Na2InBiI6 (R3) by r2SCAN -> lowest optical phonon at the zone centre (negative if imaginary) 30.06 cm⁻¹
Sc4Zr (I4/m) by r2SCAN -> phonon-limited resistivity at 300 K 105.2 μΩ cm
barium hexafluorotitanate (Fm-3m) by HSE06 -> formation energy -3.84 eV per atom
Cs6AgAu3I2 (I4mm) by LDA (remark: doubtful: it includes the strain energy of another functional's geometry) -> formation energy -0.64 eV per atom
CdV2Te4 (C2/m) by vdW-DF2 -> formation energy -0.24 eV per atom
MgMoRh2 (P4/mmm) by PBEsol -> formation energy -0.31 eV per atom
W4Ag (I4/mmm) by r2SCAN -> volume 16.2 Å³ per atom
TiZnGe (P-6m2) by HSEsol -> lowest optical phonon at the zone centre (negative if imaginary) 61.88 cm⁻¹
In6Sb3Te2Se (C2/m), lattice parameters set to Y6Sb3Te2Se values by LDA (VWN) -> density of states within about 0.4 eV of the Fermi level 0.412 states/eV per atom
ZrTiPdPtSi2 (I212121) by r2SCAN (remark: doubtful) -> electron effective mass 1.23 electron masses
B20 PtAl (P213), (111) in-plane biaxial strain of -0.8% by HSE06 (remark: without LO-TO splitting) -> highest zone-center phonon 355 cm⁻¹
ZrTiSnS6 (Cm) by LDA (remark: doubtful: it includes the strain energy of another functional's geometry) -> formation energy -1.16 eV per atom
Bi2TeSe2 (C2/m) by PET-OMat-S+D3(BJ) (machine-learned potential) -> volume 30.1 Å³ per atom; vs experiment: Bi2TeSe2 (R-3m): volume = 29.43 Å³/atom (diffraction)
aluminum antimonide, uniaxially strained by +2% along [110] by PBEsol+D3(BJ) -> energy relative to the unstrained cell 2.801 meV/atom, uniaxial stress, positive in tension 1.535 GPa
PdAuNiSn2 (P3m1), (10-10) in-plane biaxial strain of -0.5% by PBEsol -> calculated band gap 0.00 eV
CdGa4Bi4O (R3m) by BEEF-vdW (remark: doubtful: it includes the strain energy of another functional's geometry) -> formation energy -0.14 eV per atom
RuIn3 (P42/mnm), (110) in-plane biaxial strain of +1.2% by PBEsol (remark: without LO-TO splitting) -> highest zone-center phonon 253 cm⁻¹
WMoRh6 (P-6m2) by PBEsol (remark: without LO-TO splitting) -> highest zone-center phonon 250 cm⁻¹
TiNiCuAl (P-6m2) by EAM (force field) -> volume 15.1 Å³ per atom
lead metatantalate (C2/m) by HSE06 -> calculated band gap 4.36 eV
Ag5Al (P4/mmm) by r2SCAN -> volume 16.9 Å³ per atom
TiAl5 (Cm) by LDA -> volume 15.6 Å³ per atom
Au2Ga2Sn (P-3m1) by r2SCAN -> density of states within about 0.2 eV of the Fermi level 0.392 states/eV per atom, Drude plasma energy (mean over directions) 8.443 eV, Drude plasma energy (in the basal plane) 8.478 eV, Drude plasma energy (along c) 8.372 eV, resistivity times mean free path, ρλ (mean over directions) 8.529 10⁻¹⁶ Ω m², resistivity times mean free path, ρλ (in the basal plane) 8.632 10⁻¹⁶ Ω m²
KC2N2I (C2/m) by PBEsol -> static dielectric constant 5.4